{"compound": "Al2YLaO6", "space_group": "#44", "method": "revTPSS", "V/N [A^3/atom]": 10.6}
{"compound": "gallium monosulfide", "system": "sheet", "method": "PET-MAD-S 1.6 (machine-learned potential)", "lowest ω_opt(Γ) (< 0 if imaginary) [cm-1]": 71.19}
{"compound": "Y2LiSi2", "space_group": "#127", "method": "DFT (r2SCAN)", "ρ [g/cm3]": 3.714, "avg. NN distance r_NN [angstrom]": 2.703, "a [angstrom]": 7.152, "c-axis length [angstrom]": 4.212, "mean bond length between the Y site and its 13 nearest neighbours [angstrom]": 3.269, "observed": "a = 7.105, c = 4.144 Å (X-ray diffraction)"}
{"compound": "Al2NP", "space_group": "P3m1", "method": "SCAN", "V/N [A^3/atom]": 14.9}
{"compound": "SrBaF4", "space_group": "#129", "method": "DFT (PBE)", "computed E_gap [eV]": 6.82}
{"compound": "mohite (dicopper tin trisulfide)", "method": "DFT (r2SCAN)", "V/N [A^3/atom]": 20.0, "observed": "volume = 20.06 Å³/atom (293 K, diffraction)"}
{"compound": "AlGa2N3", "space_group": "#156", "system": "+0.8% [0001] uniaxial strain", "method": "DFT (LDA)", "E_strained − E_unstrained [meV atom⁻¹]": 0.833, "σ (uniaxial, tension positive) [GPa]": 3.114}
{"compound": "Sb2SeTe2", "system": "sheet, -1% biaxial strain in its plane", "method": "DFT (PBEsol)", "remark": "doubtful", "ionization energy [eV]": 5.35}
{"compound": "CaMgF4", "space_group": "Cmmm", "system": "+3.6% uniaxial strain along [100]", "method": "DFT (PBEsol)", "E_strained − E_unstrained [meV atom⁻¹]": 6.728, "σ (uniaxial, tension positive) [GPa]": 4.585}
{"compound": "PtMn3", "space_group": "Pm-3m", "method": "DFT (PBEsol)", "remark": "not the ground state", "ρ [g/cm3]": 12.92, "avg. NN distance r_NN [angstrom]": 2.539, "a [angstrom]": 3.590, "mean bond length between the Mn site and its 12 nearest neighbours [angstrom]": 2.539}
{"compound": "MgCd2ZnO4", "space_group": "R3m", "method": "DFT (LDA)", "remark": "doubtful: the gap is so narrow that the bands may be inverted", "effective mass of electrons [m_0]": 0.07}
{"compound": "baddeleyite-type titanium(IV) oxide", "space_group": "#14", "method": "DFT (PBE)", "ρ [g/cm3]": 4.434, "avg. NN distance r_NN [angstrom]": 1.917, "a [angstrom]": 4.856, "length of lattice vector b [angstrom]": 4.910, "c-axis length [angstrom]": 5.097, "β (conventional cell) [degrees]": 100.2, "observed": "density = 4.72 g/cm³ (akaogiite)"}